formula; space group; case; theory; remark; result; lab value
tiemannite (HgSe); -; -; DFT (PBEsol); -; bulk modulus 51 GPa; bulk modulus = 50 GPa (zincblende)
tetragonal LaMnGa2; P4/mmm, #123; (001) plane strained biaxially by -2.4%; DFT (r2SCAN); -; "mean density of states in a window of roughly ±0.2 eV centred on EF 0.469 states/eV per atom; mean carrier speed at the Fermi energy 4.385 10⁵ m/s; spin polarization around the Fermi energy -28.61 %; maximum local spin moment 3.702 μ_B"; -
double perovskite Ba2FeMoO6; -; -; HSEsol; -; theoretical band gap Eg 0.0 eV; -
Se3As2S11; P-1; +1.6% uniaxial strain along [001]; HSE06@PBE; -; theoretical minimum vertical band gap 1.601 eV; -
9R Li; R-3m, #166; [0001] axis strained uniaxially by +1%; BLYP; without LO-TO splitting; highest-frequency Γ mode without LO–TO splitting 271 cm-1; -
tetragonal CaAl2HfO6; P4/mmm, #123; -; r2SCAN+rVV10; -; Debye temperature from elastic constants 757.4 K; -
ReSSe; -; 2D sheet, in the unit cell of WSSe; DFT (PBEsol); -; total DOS at the Fermi energy 1.215 states/eV per atom; -
orthorhombic Pb2ZrSnO6; Pmm2, #25; -; DFT (PBEsol); -; theoretical minimum vertical band gap 2.378 eV; -
GeSiS2Se2; C2; -; DFT (LDA); -; electron band mass 0.48 m0; -
tetragonal Mn2PdZn; P4/mmm, #123; -; WC; -; "mean density of states in a window of roughly ±0.4 eV centred on EF 0.805 states/eV per atom; maximum local spin moment 3.648 μ_B"; -
hexagonal Pd6GeSi2; P-6, #174; -; DFT (PBE); -; E_f -0.6 eV atom⁻¹; -
orthorhombic Mg3ZnO4; Imm2, #44; -; DFT (PBEsol); -; V/N 11 Å3/atom; -
tetragonal Mn3IrN; P-4m2, #115; [100] axis strained uniaxially by -1.6%; SevenNet-l3i5 (machine-learned potential); doubtful; V/N 12 Å3/atom; unstrained Mn3IrN (Pm-3m): volume = 11.98 Å³/atom (diffraction)
monoclinic Pd2Ni6GeSi7; Pm, #6; [010] axis strained uniaxially by -1.5%; MACE-MPA-0 (machine-learned potential); -; "strain energy 0.579 meV per atom; uniaxial stress (tension positive) -0.960 GPa"; -
cubic WS3; Pm-3m, #221; (111) plane strained biaxially by +1.2%; GFN1-xTB (tight binding); -; lowest optical phonon frequency at Γ (imaginary shown as negative) 71.68 cm-1; -
triclinic Li3Te4TaO12; P1, #1; (001) plane strained biaxially by -2.25%; HSE06@PBE; -; theoretical minimum vertical band gap 4.305 eV; -
rutile GeO2; P4_2/mnm, #136; [001] axis strained uniaxially by +1%; rigid-ion Morse (force field); -; lowest optical phonon frequency at Γ (imaginary shown as negative) 210.9 cm-1; -
monoclinic Ti2IrPdSi4; Pm, #6; (001) biaxial strain, ε∥ = +3%, ε⊥ = 0; DFT (r2SCAN); -; "average nearest-neighbour interatomic distance 2.492 angstrom; shortest Si–neighbor distance in the first coordination shell 2.439 angstrom; first-shell Si bond distance (max.) 2.963 angstrom"; -
Ru; Fm-3m; -; DFT (PBEsol); -; "total DOS at the Fermi energy 1.052 states/eV per atom; mean carrier speed at the Fermi energy 6.903 10⁵ m/s"; -
hexagonal TiO2; P6_222, #180; -; DFT (PBEsol); -; V/N 20 Å3/atom; TiO2 (P42/mnm): volume = 10.41 Å³/atom (diffraction)
rhombohedral In3GaSe2S2; R3m, #160; (0001) biaxial strain, ε∥ = -1.5%, ε⊥ = 0; PBE+D3(BJ); -; "average nearest-neighbour interatomic distance 2.538 angstrom; shortest In–neighbor distance in the first coordination shell 2.522 angstrom; first-shell In bond distance (max.) 2.781 angstrom"; -
trigonal GaB2N2P; P3m1, #156; -; PBE0; -; theoretical band gap Eg 2.3 eV; -
cubic Ba2AlNbO6; Fm-3m, #225; -; r2SCAN+rVV10; -; Debye temperature from elastic constants 582.7 K; -
cubic Na2LiAlH6; Fm-3m, #225; [110] axis strained uniaxially by +2%; DFT (PBEsol); -; static k value 12; -
tetragonal TiMoN2; P4/mmm, #123; -; DFT (r2SCAN); -; "mean density of states in a window of roughly ±0.2 eV centred on EF 0.564 states/eV per atom; mean carrier speed at the Fermi energy 5.414 10⁵ m/s"; -
HfZrSn2Se8; -; sheet, +1.5% biaxial strain in its plane; LDA (VWN); doubtful; mean density of states in a window of roughly ±0.2 eV centred on EF 0.203 states/eV per atom; -
rhombohedral Sc2TaNbSe6; R3, #146; (0001) plane strained biaxially by +3%; DFT (PBE); -; "mean density of states in a window of roughly ±0.2 eV centred on EF 0.580 states/eV per atom; strain energy 11.88 meV per atom; mean in-plane normal stress in the tension-positive convention 2.690 GPa"; -
rhombohedral LiNaClBr; R3m, #160; (0001) biaxial strain, ε∥ = +3%, ε⊥ = 0; DFT (PBE); -; "lowest optical phonon frequency at Γ (imaginary shown as negative) 48.72 cm-1; average high-frequency dielectric constant 2.827"; -
cubic RbKMg2F6; Fm-3m, #225; -; DFT (r2SCAN); -; V/N 13 Å3/atom; -
tetragonal PbSnO2; P4mm, #99; -; rev-vdW-DF2; -; "G_VRH 19.93 GPa; aggregate Young's modulus Y (VRH) 50.58 GPa; elastic stiffness coefficient c11 82.73 GPa; elastic stiffness coefficient c12 75.39 GPa; elastic stiffness coefficient c13 17.07 GPa"; -
monoclinic HfO2; -; -; HSE06@PBE; -; theoretical minimum vertical band gap 5.970 eV; smallest direct gap = 5.61 eV (monoclinic, powder, 300 K, diffuse reflectance)
KEuPd5Ag5; Cmm2; -; DFT (r2SCAN); -; V/N 20 Å3/atom; -